DFT results

r2SCAN meta-GGA run on SrCu2Ga in Fm-3m finished: volume = 18.8 Å³ per atom; vs experiment: SrCu2Ga (R-3m): volume = 20.96 Å³/atom (diffraction)
r2SCAN+rVV10 run on SrBiBS4 in C2/m finished: volume = 23.1 Å³ per atom
r2SCAN meta-GGA run on Sm4IrTl in F-43m finished: volume = 28.1 Å³ per atom
r2SCAN meta-GGA run on La2ScAl3 in R-3m finished: volume = 24.4 Å³ per atom
r2SCAN+U run on Cu2CoSiO5 in C2/m finished: volume = 11.4 Å³ per atom
r2SCAN meta-GGA run on Y3Mg2Os in P4/mmm finished: volume = 25.4 Å³ per atom
r2SCAN meta-GGA run on body-centered cubic W finished: volume = 16.0 Å³ per atom; vs experiment: volume = 15.85 Å³/atom (diffraction)
r2SCAN+rVV10 run on ScSbTe3 in Pnma finished: volume = 32.5 Å³ per atom
r2SCAN meta-GGA run on Ti3Co4Cu in R-3m finished: volume = 12.5 Å³ per atom
HSE06 hybrid DFT run on cubic AlAs finished: volume = 23.0 Å³ per atom; vs experiment: volume = 22.67 Å³/atom (diffraction)
r2SCAN+U run on LiTi(HAsO4)(AsO4) in Pc finished: volume = 11.7 Å³ per atom
r2SCANh run on LaTa7O19 in P-6c2 finished: volume = 12.4 Å³ per atom
r2SCAN meta-GGA run on MgAg6Sn in Pmm2 finished: volume = 18.1 Å³ per atom
r2SCAN+rVV10 run on pyrite FeS2 in Pa-3 finished: volume = 13.0 Å³ per atom; vs experiment: volume = 13.25 Å³/atom (diffraction)
r2SCAN+U run on pyrochlore Lu2V2O7 finished: volume = 11.0 Å³ per atom
r2SCAN meta-GGA run on β-BiAsO4 finished: volume = 12.7 Å³ per atom; vs experiment: volume = 12.58 Å³/atom (diffraction)
r2SCAN meta-GGA run on ordered Mg0.75Zn0.25S in Pmn21 finished: volume = 21.9 Å³ per atom
r2SCAN meta-GGA run on CdZnSeS in R3m finished: volume = 24.0 Å³ per atom
r2SCAN+U run on MgMnF5 in C2/c finished: volume = 12.1 Å³ per atom
HSE06 hybrid DFT run on ordered Mg0.5Zn0.5S in Pna21 finished: volume = 21.3 Å³ per atom
r2SCAN meta-GGA run on rhombohedral YOF finished: volume = 13.1 Å³ per atom; vs experiment: volume = 13.10 Å³/atom (diffraction)
r2SCAN+D4 run on β-KrF2 finished: volume = 19.8 Å³ per atom
HSE06 hybrid DFT run on CaW2O6 in Pnma finished: volume = 12.8 Å³ per atom
r2SCAN meta-GGA run on TaMn3Ni12 in Im-3m finished: volume = 11.4 Å³ per atom